## rutile GeO2, -3.6% biaxial strain in the (001) plane, other dimensions held
HSE06 results
computed direct gap Eg,dir: 4.539 eV
measured: unstrained GeO2 (rutile, P42/mnm): band gap 4.68 eV

## chalcopyrite-type LiPN2, at 10 GPa
PBE0@PBE results
computed direct gap Eg,dir: 6.499 eV

## GaAl2N3 (No. 156), -1% biaxial strain in the (0001) plane
GW (G₀W₀@PBE) results
computed direct gap Eg,dir: 4.473 eV
measured: GaAl2N3 (alloy, P63mc): band gap 4.87 eV (film, optical transmittance and reflectance)

## rocksalt BaS
HSE06@PBE results
computed direct gap Eg,dir: 3.159 eV
measured: smallest direct gap 3.94 eV (NaCl structure, 2 K, at X)

## MgSiO3 (No. 167)
HSE06@PBE results
computed direct gap Eg,dir: 5.774 eV
measured: MgSiO3 (enstatite, Pbca): band gap 8.8 eV (300 K, normal-incidence specular reflectance)

## rock-salt SrS (Fm-3m)
PBEsol results
computed direct gap Eg,dir: 2.762 eV
measured: smallest direct gap 4.83 eV (NaCl type, single crystal, 2 K, direct gap at X point)

## CdZn2S2Te (P3m1)
PBE results
computed direct gap Eg,dir: 0.243 eV

## zincblende InP (No. 216), +2% biaxial strain in the (110) plane
PBEsol results
computed direct gap Eg,dir: 0.267 eV
measured: unstrained InP (sphalerite, F-43m): band gap 1.35 eV (at Γ)

## Ru4GeSi3 (No. 146)
mBJ results
computed direct gap Eg,dir: 0.342 eV

## GeC (No. 166), +1% uniaxial strain along [1-100]
HSEsol results
computed direct gap Eg,dir: 2.411 eV

## wurtzite InN (No. 186), at 10 GPa
r2SCAN+D3(BJ) results
computed direct gap Eg,dir: 0.296 eV
measured: InN (P63mc) at ambient pressure: band gap 0.7 eV (300 K, direct)

## GeSi7 (No. 160)
PBEsol results
computed direct gap Eg,dir: 1.258 eV